{"compound": "RuOsAl4", "space_group": "Cmmm, orthorhombic", "method": "PBEsol", "crystallographic density D_x [g cm⁻³]": 8.046, "average nearest-neighbor distance ⟨d_NN⟩ [Å]": 2.593, "average bond length from Os to its 14 closest atoms [Å]": 2.784, "average bond length from Ru to its 14 closest atoms [Å]": 2.785}
{"compound": "CuAu-ordered In0.5Ga0.5Sb", "method": "PBEsol", "crystallographic density D_x [g cm⁻³]": 5.630, "average nearest-neighbor distance ⟨d_NN⟩ [Å]": 2.707, "average bond length from Ga to its 4 closest atoms [Å]": 2.675, "average bond length from In to its 4 closest atoms [Å]": 2.801}
{"compound": "hexagonal Li3P", "system": "(11-20) in-plane biaxial strain of +2%", "method": "PBEsol", "crystallographic density D_x [g cm⁻³]": 1.452, "relative change in the (11-20) interplanar spacing [%]": -0.544, "measured": "unstrained Li3P (Na3As type, P63/mmc): density 1.43 g/cm³ (298 K)"}
{"compound": "Lu", "space_group": "P63/mmc", "method": "PBEsol", "crystallographic density D_x [g cm⁻³]": 10.53, "average nearest-neighbor distance ⟨d_NN⟩ [Å]": 3.338, "unit cell dimension a [Å]": 3.449, "cell parameter along the c axis [Å]": 5.358, "Lu-site bond length averaged over the 12 nearest neighbours [Å]": 3.393, "measured": "density 9.842 g/cm³ (hcp, 298 K), a = 3.51, c = 5.55 Å (hcp, 298 K)"}
{"compound": "LaAgAl2", "space_group": "P4/nmm, tetragonal", "method": "PBEsol", "crystallographic density D_x [g cm⁻³]": 5.934, "average nearest-neighbor distance ⟨d_NN⟩ [Å]": 2.993, "unit cell dimension a [Å]": 4.954, "cell parameter along the c axis [Å]": 6.859, "mean distance between the Al site and its first-shell neighbors [Å]": 3.007}
{"compound": "sulvanite Cu3NbTe4", "method": "PBEsol", "crystallographic density D_x [g cm⁻³]": 6.547, "average nearest-neighbor distance ⟨d_NN⟩ [Å]": 2.586, "unit cell dimension a [Å]": 5.861, "Nb-site bond length averaged over the 10 nearest neighbours [Å]": 2.818, "measured": "a = 5.923 Å (powder)"}
{"compound": "AuAlGa", "space_group": "F-43m", "system": "1 + 1 superlattice", "method": "PBEsol", "crystallographic density D_x [g cm⁻³]": 8.930, "average nearest-neighbor distance ⟨d_NN⟩ [Å]": 2.608, "unit cell dimension a [Å]": 6.022, "average bond length from Ga to its 4 closest atoms [Å]": 2.608, "average bond length from Al to its 4 closest atoms [Å]": 2.608}
{"compound": "perovskite-type Sc3InB", "method": "PBEsol", "crystallographic density D_x [g cm⁻³]": 4.342, "average nearest-neighbor distance ⟨d_NN⟩ [Å]": 2.510, "unit cell dimension a [Å]": 4.636, "B-site bond length averaged over the 6 nearest neighbours [Å]": 2.318, "measured": "a = 4.56 Å (diffraction)"}
{"compound": "TaSiN2", "space_group": "P3m1, trigonal", "method": "PBEsol", "crystallographic density D_x [g cm⁻³]": 9.061, "average nearest-neighbor distance ⟨d_NN⟩ [Å]": 1.834, "unit cell dimension a [Å]": 2.948, "cell parameter along the c axis [Å]": 5.772, "Si-site bond length averaged over the 4 nearest neighbours [Å]": 1.769}
{"compound": "zinc-blende ZnS", "space_group": "F-43m, cubic", "system": "-3% [001] uniaxial strain", "method": "PBEsol", "crystallographic density D_x [g cm⁻³]": 4.237, "average nearest-neighbor distance ⟨d_NN⟩ [Å]": 2.316, "distance from sulfur to the closest atom in its first coordination shell [Å]": 2.316, "longest S bond length in the first coordination shell [Å]": 2.316, "⟨ε_⊥⟩ [%]": 1.162, "measured": "unstrained ZnS (β, F-43m): density 4.09 g/cm³ (300 K)"}
{"compound": "YSi2", "space_group": "R-3m, rhombohedral", "method": "PBEsol", "crystallographic density D_x [g cm⁻³]": 3.937, "average nearest-neighbor distance ⟨d_NN⟩ [Å]": 2.577, "unit cell dimension a [Å]": 3.746, "cell parameter along the c axis [Å]": 15.11, "Y-site bond length averaged over the 8 nearest neighbours [Å]": 2.970, "measured": "YSi2 (phase not stated): density 4.39 g/cm³"}
{"compound": "AlB2As3", "space_group": "I-4m2, tetragonal", "method": "PBEsol", "crystallographic density D_x [g cm⁻³]": 4.595, "average nearest-neighbor distance ⟨d_NN⟩ [Å]": 2.164, "unit cell dimension a [Å]": 3.551, "cell parameter along the c axis [Å]": 15.66, "mean distance between the As site and its first-shell neighbors [Å]": 2.120}
{"compound": "marcasite-type OsP2", "method": "PBEsol", "crystallographic density D_x [g cm⁻³]": 9.563, "average nearest-neighbor distance ⟨d_NN⟩ [Å]": 2.275, "unit cell dimension a [Å]": 5.099, "lattice parameter b [Å]": 5.895, "cell parameter along the c axis [Å]": 2.913, "Os-site bond length averaged over the 6 nearest neighbours [Å]": 2.367, "measured": "density 9.531 g/cm³ (300 K), a = 5.101, b = 5.902, c = 2.918 Å (diffraction, on the paper's own axes)"}
{"compound": "Na", "space_group": "Im-3m", "method": "PBEsol", "crystallographic density D_x [g cm⁻³]": 1.065, "average nearest-neighbor distance ⟨d_NN⟩ [Å]": 3.597, "unit cell dimension a [Å]": 4.154, "Na-site bond length averaged over the 8 nearest neighbours [Å]": 3.597, "measured": "density 970 kg/m³, or 0.97 g/cm³ (at STP), a = 4.28 Å (bcc, 298 K)"}
{"compound": "Ru4Ti3Al", "space_group": "Im-3m", "method": "r2SCAN", "crystallographic density D_x [g cm⁻³]": 8.453, "average nearest-neighbor distance ⟨d_NN⟩ [Å]": 2.637, "unit cell dimension a [Å]": 6.090, "average bond length from Al to its 8 closest atoms [Å]": 2.637, "average bond length from Ti to its 8 closest atoms [Å]": 2.637}
{"compound": "HfTiC2", "space_group": "I41/amd", "method": "PBEsol", "crystallographic density D_x [g cm⁻³]": 9.347, "average nearest-neighbor distance ⟨d_NN⟩ [Å]": 2.198, "unit cell dimension a [Å]": 4.470, "cell parameter along the c axis [Å]": 8.905, "Ti-site bond length averaged over the 6 nearest neighbours [Å]": 2.219}
{"compound": "otavite (CdCO3)", "space_group": "R-3c", "method": "PBEsol", "crystallographic density D_x [g cm⁻³]": 4.983, "average nearest-neighbor distance ⟨d_NN⟩ [Å]": 1.495, "unit cell dimension a [Å]": 4.960, "cell parameter along the c axis [Å]": 16.18, "Cd-site bond length averaged over the 6 nearest neighbours [Å]": 2.297, "measured": "density 5.03 g/cm³ (otavite), a = 4.923, c = 16.287 Å (calcite type)"}
{"compound": "AgScO2", "space_group": "P63/mmc, hexagonal", "method": "PBEsol", "crystallographic density D_x [g cm⁻³]": 5.667, "average nearest-neighbor distance ⟨d_NN⟩ [Å]": 2.068, "unit cell dimension a [Å]": 3.189, "cell parameter along the c axis [Å]": 12.30, "Sc-site bond length averaged over the 6 nearest neighbours [Å]": 2.104}
{"compound": "ordered Mg0.25Zn0.75Se", "space_group": "P-43m, cubic", "method": "PBEsol", "crystallographic density D_x [g cm⁻³]": 4.776, "average nearest-neighbor distance ⟨d_NN⟩ [Å]": 2.463, "unit cell dimension a [Å]": 5.713, "average bond length from Zn to its 4 closest atoms [Å]": 2.452, "average bond length from Mg to its 4 closest atoms [Å]": 2.542}
{"compound": "ordered YCd0.25Hg0.75", "space_group": "Im-3m, cubic", "method": "PBEsol", "crystallographic density D_x [g cm⁻³]": 8.981, "average nearest-neighbor distance ⟨d_NN⟩ [Å]": 3.179, "unit cell dimension a [Å]": 7.341, "average bond length from Cd to its 8 closest atoms [Å]": 3.179, "average bond length from Hg to its 8 closest atoms [Å]": 3.179}
{"compound": "B2 MgSc", "space_group": "Pm-3m, cubic", "method": "PBEsol", "crystallographic density D_x [g cm⁻³]": 2.543, "average nearest-neighbor distance ⟨d_NN⟩ [Å]": 3.086, "unit cell dimension a [Å]": 3.563, "Sc-site bond length averaged over the 8 nearest neighbours [Å]": 3.086, "measured": "a = 3.594 Å (CsCl type, in two-phase alloy with 31.7 at.% Sc)"}
{"compound": "ZrN", "space_group": "P63/mmc, hexagonal", "method": "PBEsol", "crystallographic density D_x [g cm⁻³]": 7.415, "average nearest-neighbor distance ⟨d_NN⟩ [Å]": 2.277, "unit cell dimension a [Å]": 3.163, "cell parameter along the c axis [Å]": 5.438, "Zr-site bond length averaged over the 6 nearest neighbours [Å]": 2.277, "measured": "ZrN (phase not stated): density 7.09 g/cm³ (cubic)"}
{"compound": "ScAuO2", "space_group": "P63/mmc, hexagonal", "method": "PBEsol", "crystallographic density D_x [g cm⁻³]": 8.364, "average nearest-neighbor distance ⟨d_NN⟩ [Å]": 2.049, "unit cell dimension a [Å]": 3.221, "cell parameter along the c axis [Å]": 12.10, "Au-site bond length averaged over the 2 nearest neighbours [Å]": 2.029}
{"compound": "WRu2", "space_group": "I4/mmm, tetragonal", "method": "r2SCAN", "crystallographic density D_x [g cm⁻³]": 14.87, "average nearest-neighbor distance ⟨d_NN⟩ [Å]": 2.685, "unit cell dimension a [Å]": 2.727, "cell parameter along the c axis [Å]": 11.59, "W-site bond length averaged over the 12 nearest neighbours [Å]": 2.751}